Q: What does HSEsol give for BeInAlTe$_{4}$ (I$\bar{4}$)?
A: The atomic volume is 29.5 Å³ per atom.

Task: estimate the G0W0@r²SCAN result for ZnGaAsTe (Pmn2$_{1}$) (start: r²SCAN).
Answer: minimum direct gap from r²SCAN-based G₀W₀ 1.68 eV and E$_{g}$,dir − E$_{g}$ (G0W0 on r2SCAN) 0.00 eV

Task: estimate the r²SCAN+rVV10 result for Cs$_{2}$CrTiCl$_{6}$ (C2/m).
Answer: atomic volume 27.1 Å³ per atom

Q: What does r2SCAN give for IrCuGe$_{4}$ (I4/mcm)?
A: The bulk modulus B$_{0}$ is 90 GPa.

Q: What does PBEsol give for Li$_{4}$Mg$_{3}$HgAs$_{4}$ (P$\bar{4}$3m)?
A: The density ρ is 4.23 g/cm³.

Task: estimate the r2SCAN result for Ti$_{4}$WMoGa$_{2}$ (P4/mmm).
Answer: formation energy -0.34 eV per atom

Task: estimate the r2SCAN result for Ca$_{6}$Sn$_{5}$Si$_{7}$O$_{30}$ (P$\bar{1}$).
Answer: ion-clamped dielectric constant (r²SCAN) 3.19

Task: estimate the PBE result for SiB$_{4}$N$_{5}$ (C2).
Answer: atomic volume 11.0 Å³ per atom

Q: What does r2SCAN give for BaSnS3 (Pnma)?
A: The calculated smallest valence-to-conduction band separation at the same k-point is 1.40 eV.

Task: estimate the r2SCAN result for Li5ON (P63/mmc).
Answer: atomic volume 8.3 Å³ per atom

Task: estimate the r2SCAN result for Cs$_{2}$FeGeSe$_{4}$ (C2).
Answer: net magnetization 0.00 Bohr magnetons per atom

Q: What does r2SCAN give for KBaCu$_{2}$S$_{4}$ (Amm2)?
A: The density ρ is 3.60 g/cm³, the energy above the convex hull of competing phases is 102 meV atom⁻¹, the cohesive energy per atom is 3.77 eV per atom and the density of states at the Fermi level is 0.35 per eV per atom.

Q: What does r2SCAN give for LiLuC (P4/nmm)?
A: The bulk modulus B$_{0}$ is 93 GPa.

Task: estimate the r²SCAN+U result for Ba3CuNiO5 (Pmmn).
Answer: atomic volume 16.2 Å³ per atom

Q: What does r²SCAN+rVV10 give for Rb$_{2}$AgTaS$_{4}$ (Fddd)?
A: The net magnetization is 0.00 Bohr magnetons per atom.

Task: estimate the r²SCAN+U result for FeV$_{3}$O$_{9}$ (P6/mcc).
Answer: calculated smallest valence-to-conduction band separation at the same k-point 2.49 eV

Task: estimate the r²SCAN+rVV10 result for KTlCrCl$_{4}$ (P2$_{1}$).
Answer: net magnetization 0.00 Bohr magnetons per atom

Task: estimate the r2SCAN result for TiRh$_{2}$Al$_{2}$ (P4/mmm).
Answer: density ρ 7.18 g/cm³, cohesive energy per atom 5.50 eV per atom and density of states at the Fermi level 0.356 per eV per atom

Q: What does r2SCAN give for ZrFe$_{6}$Sn$_{6}$ (P6/mmm)?
A: The site magnetic moment (max.) is 2.71 Bohr magnetons, the magnetization is 0.00 T, the abs((N_↑ − N_↓)/(N_↑ + N_↓)) at E$_{F}$ is 0.0 % and the energy gain of the FM state over the most stable alternative spin configuration is -8 meV per magnetic atom.

Q: What does r2SCAN give for SrCaF$_{4}$ (P4/nmm)?
A: The net magnetization is 0.00 Bohr magnetons per atom.

Task: estimate the r2SCAN result for SrEuCo$_{4}$As$_{4}$ (Cmmm).
Answer: density ρ 7.32 g/cm³, energy above the convex hull of competing phases 7 meV atom⁻¹, cohesive energy per atom 4.06 eV per atom and density of states at the Fermi level 0.55 per eV per atom

Task: estimate the r²SCAN+rVV10 result for KBiTi$_{2}$O$_{6}$ (R3).
Answer: formation energy -2.71 eV per atom

Task: estimate the r²SCAN linear response result for BaMnBeAs$_{2}$ (I$\bar{4}$m2).
Answer: width of the magnon spectrum calculated by linear response 101 meV, Weiss temperature from linear-response exchange parameters -751 K and spin-wave speed c from linear-response exchange parameters 43.3 km s⁻¹

Task: estimate the r2SCAN result for KAgO$_{2}$ (Cmcm).
Answer: shear modulus μ 16 GPa and Young modulus 43 GPa

Task: estimate the r2SCAN result for TiRhAs (Pnma).
Answer: ε$_{d}$ of occupied Rh states -3.14 eV

Q: What does r2SCAN give for MnBr3 (C2/m)?
A: The net magnetization is 0.00 Bohr magnetons per atom.

As measured, Al(OH)3 (P21/c) has a volume of 7.64 Å³/atom (diffraction).
Q: What does r2SCAN give for Al(OH)3 (R3c)?
A: The atomic volume is 6.8 Å³ per atom.

Task: estimate the r2SCAN result for RbIrTcF$_{6}$ (F$\bar{4}$3m).
Answer: atomic volume 17.2 Å³ per atom

Q: What does HSE06 give for chalcopyrite zinc germanium nitride?
A: The formation energy is -0.25 eV per atom.

Experimentally, LiAlSi2O6 (α spodumene, C2/c) has a formation enthalpy of -730.1 kcal/mol (298 K).
Task: estimate the r2SCAN result for LiAlSi$_{2}$O$_{6}$ (I$\bar{4}$).
Answer: formation energy -2.99 eV per atom

Q: What does r2SCAN give for La$_{5}$Sb$_{3}$As (P6$_{3}$/mcm)?
A: The formation energy is -1.42 eV per atom.

Task: estimate the HSEsol result for SrZnF4 (I41/a).
Answer: calculated smallest valence-to-conduction band separation at the same k-point 7.54 eV, density ρ 4.50 g/cm³ and energy above the convex hull of competing phases 14 meV atom⁻¹